Computed values

crystal & symmetry & measured & functional & result \\
\hline
C$_{6}$H$_{16}$FeN$_{2}$O$_{6}$P$_{2}$ & P$\bar{1}$, #2 & - & r²SCAN+rVV10 shifted to the HSE06 gap & refractive index extrapolated to infinite wavelength 1.89; high-frequency dielectric constant 3.58; n at 589 nm 1.97; Δn (long-wavelength limit) 0.393; birefringence at 589 nm 0.499; Abbe number (ν$_{d}$) 13 \\
LuScO$_{3}$ & P6$_{3}$/mmc, #194 & - & r²SCAN shifted to the HSE06 gap & refractive index extrapolated to infinite wavelength 1.94; high-frequency dielectric constant 3.76; n at 589 nm 1.97; Δn (long-wavelength limit) 0.013; birefringence at 589 nm 0.012; Abbe number (ν$_{d}$) 45 \\
RbLiTlBi & R3m, #160 & - & r²SCAN+rVV10 shifted to the HSE06 gap & refractive index extrapolated to infinite wavelength 3.48; high-frequency dielectric constant 12.1; n at 589 nm 3.87; Δn (long-wavelength limit) 0.358; birefringence at 589 nm 0.883; absorption threshold for vertical transitions at α = 1 μm⁻¹ 1.14 eV \\
PbGd2Br2 & P-3m1 & - & r²SCAN+rVV10 shifted to the HSE06 gap & refractive index extrapolated to infinite wavelength 3.67; high-frequency dielectric constant 13.4; n at 589 nm 2.20; Δn (long-wavelength limit) 1.066; birefringence at 589 nm 1.880; absorption threshold for vertical transitions at α = 1 μm⁻¹ 0.81 eV \\
C$_{10}$H$_{6}$OS$_{2}$ & P2$_{1}$2$_{1}$2$_{1}$, #19 & - & r²SCAN+rVV10 shifted to the HSE06 gap & refractive index extrapolated to infinite wavelength 1.99; high-frequency dielectric constant 3.96; n at 589 nm 2.15; Δn (long-wavelength limit) 0.144; birefringence at 589 nm 0.283; Abbe number (ν$_{d}$) 6.3 \\
InBO$_{3}$ & Pnma, #62 & InBO3 (R-3c): refractive index = 1.8782 (at 589.3 nm, in the basal plane, minimum-deviation prism) & r²SCAN shifted to the HSE06 gap & refractive index extrapolated to infinite wavelength 1.77; high-frequency dielectric constant 3.15; n at 589 nm 1.79; Δn (long-wavelength limit) 0.046; birefringence at 589 nm 0.049; Abbe number (ν$_{d}$) 54 \\
KCrSe$_{2}$ & R$\bar{3}$m, #166 & - & r²SCAN shifted to the HSE06 gap & refractive index extrapolated to infinite wavelength 2.65; high-frequency dielectric constant 7.02; n at 589 nm 3.22; Δn (long-wavelength limit) 0.307; birefringence at 589 nm 0.620; absorption threshold for vertical transitions at α = 1 μm⁻¹ 2.18 eV \\
Li$_{3}$SrCuN$_{2}$ & I4$_{1}$md, #109 & - & r²SCAN shifted to the HSE06 gap & refractive index extrapolated to infinite wavelength 2.54; high-frequency dielectric constant 6.46; n at 589 nm 2.78; Δn (long-wavelength limit) 0.244; birefringence at 589 nm 0.183; absorption threshold for vertical transitions at α = 1 μm⁻¹ 1.53 eV \\
NaNbO$_{3}$ & Pna2$_{1}$, #33 & - & r²SCAN shifted to the HSE06 gap & refractive index extrapolated to infinite wavelength 2.16; high-frequency dielectric constant 4.65; n at 589 nm 2.23; Δn (long-wavelength limit) 0.053; birefringence at 589 nm 0.068; Abbe number (ν$_{d}$) 21 \\
C$_{9}$H$_{8}$N$_{2}$O$_{6}$ & P$\bar{1}$, #2 & - & r²SCAN+rVV10 shifted to the HSE06 gap & refractive index extrapolated to infinite wavelength 1.81; high-frequency dielectric constant 3.26; n at 589 nm 1.89; Δn (long-wavelength limit) 0.427; birefringence at 589 nm 0.532; Abbe number (ν$_{d}$) 11 \\
PbLaO$_{2}$Cl & P2$_{1}$/m, #11 & - & r²SCAN shifted to the HSE06 gap & refractive index extrapolated to infinite wavelength 1.99; high-frequency dielectric constant 3.96; n at 589 nm 2.04; Δn (long-wavelength limit) 0.067; birefringence at 589 nm 0.072; Abbe number (ν$_{d}$) 26 \\
La$_{4}$PtN$_{2}$Te$_{2}$ & C2/m, #12 & - & r²SCAN+rVV10 shifted to the HSE06 gap & refractive index extrapolated to infinite wavelength 3.16; high-frequency dielectric constant 9.98; n at 589 nm 3.60; Δn (long-wavelength limit) 0.243; birefringence at 589 nm 0.448; absorption threshold for vertical transitions at α = 1 μm⁻¹ 1.36 eV \\
LiCuCrF$_{6}$ & C2/c, #15 & - & r²SCAN+U shifted to the HSE06 gap & refractive index extrapolated to infinite wavelength 1.57; high-frequency dielectric constant 2.47; n at 589 nm 1.60; Δn (long-wavelength limit) 0.047; birefringence at 589 nm 0.057; Abbe number (ν$_{d}$) 31 \\
ClO$_{2}$ & Pbca, #61 & - & r²SCAN+rVV10 shifted to the HSE06 gap & refractive index extrapolated to infinite wavelength 2.54; high-frequency dielectric constant 6.43; n at 589 nm 1.77; Δn (long-wavelength limit) 1.285; birefringence at 589 nm 1.662; absorption threshold for vertical transitions at α = 1 μm⁻¹ 1.50 eV \\
SrCa$_{2}$As$_{2}$ & P$\bar{3}$m1, #164 & - & r²SCAN+rVV10 shifted to the HSE06 gap & refractive index extrapolated to infinite wavelength 2.60; high-frequency dielectric constant 6.78; n at 589 nm 3.02; Δn (long-wavelength limit) 0.056; birefringence at 589 nm 0.088; absorption threshold for vertical transitions at α = 1 μm⁻¹ 2.43 eV \\
PtTiS$_{4}$ & P2/m, #10 & - & r²SCAN+rVV10 shifted to the HSE06 gap & refractive index extrapolated to infinite wavelength 3.68; high-frequency dielectric constant 13.6; n at 589 nm 3.31; Δn (long-wavelength limit) 0.882; birefringence at 589 nm 1.253; absorption threshold for vertical transitions at α = 1 μm⁻¹ 1.35 eV \\